crystal  symmetry  system  theory  remark  result  measured
In2GaAlP3Sb  Cm, monoclinic  biaxially strained by -2% in the (001) plane  PET-OMAD-S (machine-learned potential)  -  ΔE vs. the undeformed cell 5.643 meV/atom; mean in-plane normal stress in the tension-positive convention -1.838 GPa  -
Cs2SnZn2Te4  C2/m  -  PBEsol  -  atomic volume 34.6 A^3/atom  -
Ag8SF6  R-3  -  PET-MAD-S 1.6 (machine-learned potential)  -  atomic volume 16.0 A^3/atom  -
Zr4Al  I4/m, tetragonal  -  HSE06  -  atomic volume 21.7 A^3/atom  -
La2Al2SeS3  Pm, monoclinic  -  HISS  -  K_0 52 GPa  -
Ge4AsP3Se4  P1, triclinic  -  HSE06+D3(BJ)  -  enthalpy of mixing ΔH_mix from the C2/m end members GeAsSe and GePSe 3.423 meV/atom  -
In4Al2As3Sb3  P3m1  on the lattice of In4Al2P3Sb3  HSE06  -  calculated E_gap 0.35 eV  -
RbAuTe  P63/mmc  -  PBEsol+D3(BJ)  -  atomic volume 30.7 A^3/atom  volume 32.81 Å³/atom (diffraction)
ScGaAlN3  Imm2, orthorhombic  -1.5% uniaxial deformation along [010]  PBEsol  -  longest N bond length in the first coordination shell 2.202 Å; average transverse strain 0.429 %  -
PtNi4  I4/m, tetragonal  -  BLYP  -  electronic density of states near the Fermi level (within about 0.2 eV) 1.483 states/eV per atom; spin polarization P close to the Fermi level -74.42 %; highest spin magnetic moment among all atomic sites 0.627 Bohr magnetons  -
CuAu-ordered InCuTe2  P-4m2  -  SevenNet-l3i5 (machine-learned potential)  -  atomic volume 31.3 A^3/atom  InCuTe2 (I-42d): volume 29.33 Å³/atom (diffraction)
Ta5Co  C2/m  -  r²SCAN+rVV10  -  electronic density of states near the Fermi level (within about 0.2 eV) 0.667 states/eV per atom  -
ZnMg4Se2Te3  I-4m2, tetragonal  -  MACE-MPA-0 (machine-learned potential)  without LO-TO splitting  highest-frequency Γ mode without LO–TO splitting 282 1/cm  -
high-temperature hexagonal barium monoaluminate  -  [1-100]–[0001] shear strain: +5.4%  r²SCAN+D3(BJ)-ATM  -  static dielectric constant ε_0 10.7  -
Zr2GeN  P63/mmc, hexagonal  -  HSE06  -  calculated E_gap 0.00 eV  -
SrVF6  R-3m, rhombohedral  -  AM05  without LO-TO splitting  highest-frequency Γ mode without LO–TO splitting 617 1/cm  -
ordered Mg0.5Zn0.5Pd  Fm-3m, cubic  -  LDA  -  electronic density of states near the Fermi level (within about 0.2 eV) 0.420 states/eV per atom; avg. Fermi velocity v_F 7.041 10⁵ m/s  -
NbTiSi  P-62m, hexagonal  -  PBEsol  -  atomic volume 15.5 A^3/atom  -
LuNi2Si2  I4/mmm, tetragonal  under uniaxial strain of +2% in the [100] direction, other dimensions fixed  r2SCAN  -  frequency of the lowest Γ-point optical mode (negative values denote imaginary frequencies) 130.8 1/cm  -
Cs3RbNa2As2  P3m1  -  PBEsol  -  elastic Debye temperature θ_D 138.5 K  -
chalcopyrite zinc tin arsenide  I-42d, tetragonal  biaxially strained by +1% in the (001) plane  PBEsol  -  atomic volume 25.3 A^3/atom  unstrained ZnSnAs2 (I-42d): volume 25.04 Å³/atom (diffraction)
zinc telluride (ZnTe)  F-43m, cubic  -  SevenNet-0+D3(BJ) (machine-learned potential)  -  atomic volume 28.2 A^3/atom  volume 28.22 Å³/atom (diffraction)
Sr2Ca2SiGeO8  C2, monoclinic  -  PBEsol  -  atomic volume 14.3 A^3/atom  -
Be5CdTe6  P31m, trigonal  -  rMS-RPBEl  -  electron effective mass 0.68 m₀  -
LiSrAs  P4/nmm, tetragonal  -  HSE06  -  frequency of the lowest Γ-point optical mode (negative values denote imaginary frequencies) 91.48 1/cm  -
ErHBr2  P63/mmc, hexagonal  -  r²SCAN+D3(BJ)  -  electronic density of states near the Fermi level (within about 0.2 eV) 1.365 states/eV per atom; spin polarization P close to the Fermi level -97.71 %; highest spin magnetic moment among all atomic sites 2.902 Bohr magnetons  -
RbAgTe  P63/mmc  -  r2SCAN  -  E_f -0.78 eV atom⁻¹  -
Ag2Rh3Zn  P4/mmm  -  HSE06  doubtful  K_0 146 GPa  -
Mg2Zn3S5  R3m  -  PET-MAD-S 1.6 (machine-learned potential)  -  atomic volume 20.8 A^3/atom  -
FrK3Br4  Cmmm, orthorhombic  -  HSE06  -  calculated minimum vertical band gap 5.180 eV  -
ordered Ga0.5Al0.5As  Pmm2, orthorhombic  -  DD-PBE0  -  calculated minimum vertical band gap 1.611 eV  -
Ba6ZrSe6S2  I4/mmm, tetragonal  -  HSE06  doubtful: it includes the strain energy of another functional's geometry  enthalpy of mixing ΔH_mix from the Fm-3m end members Ba6ZrS8 and Ba6ZrSe8 8.436 meV/atom  -